SG4 predicts that Hf2FeIn in P4/mmm has an elastic stiffness coefficient c33 of 167.8 GPa, an elastic stiffness coefficient c44 of 13.67 GPa, a Poisson's ratio (Hill) of 0.384, a longitudinal wave velocity of the polycrystalline aggregate of 3.753 km s⁻¹, a vt (polycrystal) of 1.628 km s⁻¹ and a θD^el of 208.7 K.

r2SCAN meta-GGA gives LaPt3 in Pm-3m a bulk elastic modulus of 157 GPa.

DFT (PBEsol) predicts that Na4Li4HfZrO8 in P-1 has a calculated E_gap of 3.4 eV.

DFT-LDA gives W2V2S5Te3 in Pm (biaxially strained by -0.75% in the (100) plane) a D(E) averaged from about 0.4 eV below to about 0.4 eV above EF of 0.556 states/eV per atom.

DFT (PBEsol) predicts that B4P3As in I-42m has a volume per atom of 12 Å3/atom.

WC gives HfTaNbN3 in P3m1 a D(E) averaged from about 0.2 eV below to about 0.2 eV above EF of 0.413 states/eV per atom.

r2SCAN meta-GGA predicts that Si3Ge4 in C2/m (at p = 2 GPa) has a direction-averaged hole mass mh (harmonic mean) of 0.154 m0.

PET-MAD-S 1.6 (machine-learned potential) gives LaNbP2 in R-3m a heat of formation of -1.2 eV/atom.

LAK predicts that SrGaAlSe4 in P4/nbm has a calculated E_gap of 2.6 eV.

PET-OMat-S (machine-learned potential) gives W4Cr3ReSn4 in Amm2 a lowest q = 0 optical phonon frequency ν_opt (minus sign if imaginary) of 54.13 1/cm.

DFT (PBEsol) gives La2Ga2ZnCd in P-3m1 a D(E) averaged from about 0.4 eV below to about 0.4 eV above EF of 0.769 states/eV per atom.

rVV10 gives C8H4N2 in P2_1/c (at p = 1.5 GPa) a direction-averaged hole mass mh (harmonic mean) of 1.411 m0.

r²SCAN+rVV10 predicts that carbon tetrabromide phase II has a calculated lowest direct band-gap energy E_dir of 3.072 eV.

optB88-vdW gives PdO2F5 in P1 (at p = 1.5 GPa) a D(E) averaged from about 0.2 eV below to about 0.2 eV above EF of 0.684 states/eV per atom.

HSE06+D3 predicts that C18H16N2O4 in P-1 (biaxially strained by -2% in the (100) plane) has a calculated lowest direct band-gap energy E_dir of 3.640 eV and a direction-averaged hole mass mh (harmonic mean) of 3.745 m0.

MS0 predicts that Mg6SnO8 in Fm-3m (biaxially strained by -0.75% in the (001) plane) (remark: doubtful) has a direction-averaged hole mass mh (harmonic mean) of 1.565 m0.

r2SCAN meta-GGA predicts that GdCoGe3 in Cmmm has a total magnetic moment per atom of 1.5 μB per atom.

vdW-DF-C09 predicts that CrFCl2 in Immm (biaxially strained by +1% in the (001) plane) (remark: doubtful) has an average electron effective mass of 0.94 m0.

PET-OMat-S (machine-learned potential) predicts that CoNi12Au3 in P4/mmm (using the CoNi12Cu3 cell parameters) has a Hill-averaged shear modulus GH of 106.8 GPa, an E_VRH of 286.5 GPa, an elastic stiffness coefficient c11 of 381.8 GPa, an elastic stiffness coefficient c12 of 264.5 GPa, an elastic stiffness coefficient c13 of 258.3 GPa and an elastic stiffness coefficient c33 of 384.0 GPa.

HSE06 hybrid DFT gives MoCo4Al5 in P4/mmm (remark: doubtful: the cells may be in different spin or electronic states, so their differences needn't come from the stated change) a heat of formation of -0.4 eV/atom.

DFT (PBEsol) gives BaScAgSe3 in P2_1/m (biaxially strained by -1.6% in the (001) plane) a direction-averaged hole mass mh (harmonic mean) of 0.364 m0, an E_strain of 2.913 meV/atom and a half-trace of the in-plane stress tensor (compression negative) of -1.058 GPa.

r²SCAN+D3(BJ) predicts that C10H8Br2I2Sb2Pt in P-1 has a heat of formation of 0.0 eV/atom.

r2SCAN meta-GGA gives ZrTiSi in I4/mmm a volume per atom of 18 Å3/atom.

HSE06 hybrid DFT gives TaVS5 in P-1 a calculated E_gap of 0.0 eV.

PET-OMat-S (machine-learned potential) gives Ag2Cu4Al in R3m (remark: without LO-TO splitting) a highest-frequency Γ mode without LO–TO splitting of 291 1/cm.

r²SCAN+D3(BJ) predicts that NiS2 in P-3m1 has a volume per atom of 15 Å3/atom. As measured, NiS2 (Pa-3) has a volume of 15.24 Å³/atom (135 K, diffraction).

N12 gives Cs2SeI6 in Fm-3m (remark: doubtful) an average ε∞ of 5.517 and a mean long-wavelength refractive index of 2.349.

WC predicts that α-PbO2-type tin dioxide in Pbcn (biaxially strained by -4.5% in the (100) plane) has a direction-averaged hole mass mh (harmonic mean) of 1.155 m0.

PET-OMat-S (machine-learned potential) predicts that TiSn2S6 in P-31m (remark: doubtful: it includes the strain energy of another functional's geometry) has a heat of formation of -0.6 eV/atom.

r2SCAN meta-GGA predicts that TiCu2Al in Fm-3m (biaxially strained by +2.4% in the (111) plane) has a cell length a of 6.059 Å, a ρ_calc of 6.036 g/cm³, a mean NN distance of 2.556 Å, a shortest Ti–X distance (X in the first shell) of 2.579 Å, a longest Ti bond length in the first coordination shell of 2.638 Å and a strain along the (111) plane normal of -1.048 %. In experiments on unstrained TiCu2Al (Fm-3m), a = 6.024 Å.

PET-MAD-S 1.6 (machine-learned potential) predicts that TiPtIn in P6_3/mmc has a bulk elastic modulus of 145 GPa.

BEEF-vdW gives Ta2MnPt9 in P4/mmm (on the lattice of Zr2MnPt9) a calculated E_gap of 0.0 eV.